Simulation summary

| Compound | Symmetry | System | Method | Remark | Result | experiment |
|---|---|---|---|---|---|---|
| rhombohedral KIrS2 | R-3m | - | optB88-vdW | - | ΔH_f -1.0 eV per atom | - |
| rhombohedral In2Al3BN6 | R3 | - | SCAN+rVV10 | - | hole effective mass (harmonic mean over directions) 1.436 m0 | - |
| orthorhombic ordered SiAs0.5P0.5 | Amm2 | - | DFT (PBEsol) | - | V/N 17 Å³/atom | - |
| orthorhombic C4H5NO3 | P212121 | pressure: 1 GPa | SevenNet-0+D3(BJ) (machine-learned potential) | doubtful: it relaxed to a cell whose proportions differ from the given one's by over 8% | V/N 9 Å³/atom | C4H5NO3 (P212121) at ambient pressure: volume = 9.41 Å³/atom (133 K, diffraction) |
| C6H5NO2 | P-1 | at 2 GPa | r²SCAN+rVV10 | - | theoretical electronic band gap 3.4 eV | - |
| trigonal Hf3S2Te4 | P3m1 | - | DFT-LDA | - | DOS near E_F (about ±0.2 eV) 0.204 states/eV per atom | - |
| Ga4AlAs2Sb3 | Imm2 | - | HSE06 hybrid DFT | - | theoretical smallest valence-to-conduction band gap at the same k-point 0.843 eV | - |
| tetragonal Ti3Mo4 | I4/mmm | pressure: 2.5 GPa | EAM (force field) | - | V/N 16 Å³/atom | - |
| monoclinic Sr2InBiO2Te3 | Cm | - | SevenNet-l3i5 (machine-learned potential) | - | K_0 34 GPa | - |
| Sb2AsTe | C2/m | +4.5% shear strain between [010] and [100] | DFT-LDA | - | DOS near E_F (about ±0.4 eV) 0.572 states/eV per atom | - |
| trigonal ordered CdS0.75Se0.25 | P3m1 | - | HSE06 hybrid DFT | - | theoretical electronic band gap 1.5 eV | - |
| C10H4Cl2N4Se4 | P21/c | - | DFT-LDA | - | theoretical smallest valence-to-conduction band gap at the same k-point 1.411 eV | - |
| In3AlP3As | Cm | +1.2% biaxial strain in the (010) plane | r²SCAN+D3(BJ) | - | CBM effective mass 0.09 m0 | - |
| monoclinic ordered ScIn2Te1.5S2.5 | Pm | - | OFR2 | - | theoretical electronic band gap 0.0 eV | - |
| CoAg7 | I4/mmm | - | HSE06 hybrid DFT | - | DOS near E_F (about ±0.4 eV) 0.250 states/eV per atom; maximum atom-resolved spin moment 2.075 μ_B | - |
| Cr3NbV2N6 | P3m1 | - | PET-OMat-S (machine-learned potential) | - | single-crystal elastic constant C44 139.0 GPa; ν_H 0.319; longitudinal sound speed in the polycrystalline material 7.936 km s⁻¹; transverse wave speed c_T in a polycrystalline solid 4.095 km s⁻¹; Debye temperature derived from elastic moduli 653.2 K | - |